## Fe3MoSi2 [P4/mmm], -0.8% uniaxial strain along [001]
HISS results
near-Fermi-level density of states (DOS, window half-width ≈ 0.2 eV): 0.254 states/eV per atom

## Sr3Ca3As4P2 [P-62m]
MACE-MPA-0 (machine-learned potential) results
atomic volume: 27.9 Å³/atom

## Na3Ag3Sb2 [R-3m], +2% uniaxial strain along [0001]
DFT-r2SCAN results
lowest Γ-point phonon frequency excluding acoustic modes (imaginary reported as negative): 41.27 cm-1

## delafossite GaCuO2, +1% biaxial strain in the (10-10) plane
PET-OMat-S+D3(BJ) (machine-learned potential) results
atomic volume: 11.2 Å³/atom
measured: unstrained GaCuO2 (R-3m): volume 11.32 Å³/atom (diffraction)

## CuAuPt2 [P4/mmm]
DFT-HSE06 results
remark: doubtful: it includes the strain energy of another functional's geometry
enthalpy of formation: -0.06 eV per atom

## Ga4CdAs4Te [R3m]
PET-OMat-S+D3(BJ) (machine-learned potential) results
Voigt–Reuss–Hill shear modulus: 28.20 GPa
E_VRH: 72.82 GPa
elastic modulus C11: 100.9 GPa
elastic modulus C12: 35.65 GPa
elastic modulus C13: 32.25 GPa
elastic modulus C33: 122.0 GPa

## rock salt CdS [Fm-3m], -1% biaxial strain in the (110) plane
DFT-r2SCAN results
energy difference ΔE with respect to the unstrained lattice: 1.828 meV/atom
average in-plane normal stress (+ tensile, − compressive): -1.454 GPa

## PdLaP [P-6m2]
PET-OMAD-S (machine-learned potential) results
atomic volume: 20.5 Å³/atom

## Rh2FeTa [P4/mmm], on the lattice of TaRuRh2
HISS results
calculated band gap: 0.00 eV

## Sr2MnSnO6 [I4/m], +1.2% biaxial strain in the (001) plane
DFT-HSE06 results
cell parameter a: 5.574 Å
unit-cell parameter c: 7.835 Å
crystallographic density D_x: 6.069 g/cm3
average nearest-neighbour interatomic distance: 2.058 Å
shortest bond length from O to its first coordination sphere: 1.888 Å
maximum first-shell bond length around oxygen: 2.056 Å

## GaCdAsS [R3m]
DFT (LDA) results
remark: without LO-TO splitting
highest phonon wavenumber at q = 0 (without LO–TO splitting): 327 cm-1

## cubic ZrBaO3 [Pm-3m], -2% uniaxial strain along [001]
DFT-r2SCAN results
crystallographic density D_x: 6.247 g/cm3
average nearest-neighbour interatomic distance: 2.259 Å
shortest bond length from O to its first coordination sphere: 2.061 Å
maximum first-shell bond length around oxygen: 2.112 Å
mean ε_trans: 0.438 %
measured: unstrained ZrBaO3 (Pm-3m): density 6.26 g/cm³ (pycnometry)